DFT results

MACE-MPA-0 (machine-learned potential) gives rhombohedral bismuth a cell volume per atom of 37.0 Å3/atom. Measurements on Bi (R-3m) find a volume of 35.39 Å³/atom (diffraction).
DFT (PBEsol) gives ordered CdS0.6Se0.2Te0.2(11-20) surface (R3m) (film thickness 4.2 Å) an ionization potential of 5.76 eV.
DFT (r2SCAN) predicts that HfVN2(11-20) surface (P-6m2) (film thickness 8.8 Å) has a γ_surf of 2.15 J/m^2.
WC gives B27 titanium monosilicide(001) surface (film thickness 10.0 Å) a DOS within ~0.2 eV of EF of 0.866 states/eV per atom.
hybrid DFT (HSE06) predicts that ordered Hg0.5Zn0.5S0.5Se0.5(11-20) surface (P3m1) (film thickness 6.1 Å) has a computed energy gap of 2.51 eV.
PBE0 gives ordered Sr0.5Ca0.5TiO3(100) surface (I-42m) (film thickness 10.9 Å) a computed min. direct gap of 4.854 eV.
vdW-DF predicts that beta-gallium nitride(110) surface (film thickness 8.0 Å) (remark: doubtful: it includes the strain energy of another functional's geometry) has a γ_surf of 1.80 J/m^2.
PET-MAD-S 1.6+D3(BJ) (machine-learned potential) gives a neutral F interstitial in W2SSe3 (P-6m2) (36-atom cell, from the pure elements) a defect formation energy of 0.37 eV.
DFT (PBEsol) gives w-boron nitride(11-20) surface (P63mc) (film thickness 7.6 Å) a ⟨dNN⟩ of 1.495 angstrom, a film thickness measured between the outermost atomic centers of 6.271 angstrom and a minimum interatomic distance of 1.414 angstrom.
DFT (r2SCAN) gives a freestanding sheet of W3Te2Se4 an ionization potential of 5.07 eV.
DFT (PBE) gives TiAl4 (C2/m) a DOS within ~0.4 eV of EF of 0.600 states/eV per atom.
PBE+D3(BJ) predicts that a freestanding sheet of HfPtSe2Te2 (Pm) (2L) has a ⟨dNN⟩ of 2.614 angstrom, a thickness between the outermost atoms of 9.812 angstrom and a mean interlayer distance of 6.201 angstrom.
DFT (PBE) predicts that RbCd4As3(11-20) surface (R-3m) (film thickness 8.9 Å) (remark: doubtful: it includes the strain energy of another functional's geometry) has a γ_surf of 0.39 J/m^2.
DFT (PBE) gives ordered LiTa0.5Nb0.5O3(010) surface (Amm2) (film thickness 10.0 Å) a γ_surf of 0.18 J/m^2.
DFT (PBE) predicts that ordered Ga0.2Al0.8Sb(11-20) surface (R3m) (film thickness 4.4 Å) has an electron affinity χ of 3.70 eV.
PBE+D3 predicts that a neutral H interstitial in ZnO (F-43m) (32-atom cell) has a computed max. energy gap near EF of 0.583 eV and a computed energy gap between occupied and unoccupied states of 0.000 eV. Measurements on undoped ZnO (zinc blende, F-43m) find a band gap of 3.27 eV.
DFT (PBEsol) predicts that Ti5NbN6(100) surface (C2/m) (film thickness 13.5 Å) has a γ_surf of 2.86 J/m^2.
vdW-DF-cx gives F substituting for S (next to 6 Pb) in Pb2SnS2Te (P3m1) (1 in 8) a computed energy gap between occupied and unoccupied states of 0.000 eV.
DFT (PBEsol) predicts that beta-molybdenum disilicide(0001) surface (film thickness 6.6 Å) has a work function φ of 4.24 eV. As measured, MoSi2 (I4/mmm) has a work function of 4.5 eV (approximate mid-value of reported values).
rSCAN predicts that ordered Ge0.25Si0.75O2 (Cmmm) has a computed max. energy gap near EF of 4.770 eV and a computed energy gap between occupied and unoccupied states of 4.770 eV.
DFT (r2SCAN) predicts that the (100) surface of D022 NbAl3 (I4/mmm) (3.8 Å film) has a work function φ of 4.20 eV.
LDA (VWN) gives Ta substituting for Ti in TiNiSi2 (Pmmm) (under +1.5% of biaxial strain in the (010) plane ({110} on the underlying tetragonal axes), 25% Ta) a DOS within ~0.4 eV of EF of 0.504 states/eV per atom.
revPBE gives Na2MnCl4(010) surface (Pbam) (film thickness 5.9 Å) an ionization potential of 5.09 eV.
HSEsol gives Sb3As (R-3m) a computed energy gap of 0.00 eV.